DFT results

rev-vdW-DF2 run on HfO3Pb(110) surface (C2/m), 3.7 Å film finished: calculated lowest direct bandgap = 3.429 eV; vs lab value: bulk HfO3Pb (perovskite, Pbam): band gap 3.4 eV (optical measurement)
MS-B86bl run on AlFeRu2 (R-3m) finished: electronic density of states near the Fermi level (within about 0.4 eV) = 0.595 states/eV per atom, largest atomic spin magnetic moment = 2.838 μ_B
DFT (PBEsol) run on MgY2Sn9 (P4/mmm), neutral O interstitial, 24-atom cell finished: electronic density of states near the Fermi level (within about 0.4 eV) = 0.467 states/eV per atom
r2SCAN+SOC run on Pt6Ge3Si (C2/m) finished: electronic density of states near the Fermi level (within about 0.4 eV) = 0.347 states/eV per atom
AM05 run on AgCu3La2 (Fmmm), Au substitutional on Ag (AuAg), 1 in 6 (remark: doubtful: it includes the strain energy of another functional's geometry) finished: ΔE_sub = -1.01 eV
SevenNet-l3i5 (machine-learned potential) run on As2Co2Mn (P-3m1) finished: cell volume per atom = 14.4 Å3/atom
SevenNet-l3i5 (machine-learned potential) run on In3La4 (R-3) finished: cell volume per atom = 31.8 Å3/atom
DFT (r2SCAN) run on Pd9Te16N2 (P1), middle pair finished: electronic density of states near the Fermi level (within about 0.4 eV) = 0.427 states/eV per atom, pair binding energy (negative = bound) = -0.553 eV
DFT (r2SCAN) run on Ga4BAs5 (I-4) finished: lattice parameter a = 8.661 Å, lattice constant c = 5.502 Å
HSE06+D3(BJ) run on ordered SnSe1.5Te0.5 (Cc) finished: calculated Eg = 0.00 eV
PET-OMAD-S (machine-learned potential) run on skutterudite As12LaRu4, Sn substitutional on As (SnAs), 1 in 24 finished: ΔE_sub = 0.88 eV
r2SCAN+rVV10 run on NbFeS5 (P21/m) finished: calculated Eg = 0.00 eV